Dy₄Ni₃Ga [#25] / r²SCAN / volume 20.5 Å³/atom
NbSn₂ [#180] / r²SCAN / volume 20.7 Å³/atom [experimental value: NbSn2 (Fddd): volume = 22.12 Å³/atom (diffraction)]
TiTaC₂ [#166] / r²SCAN / volume 10.7 Å³/atom
Cu2ZnSiSe4 [I-4] / r²SCAN+rVV10 / volume 20.9 Å³/atom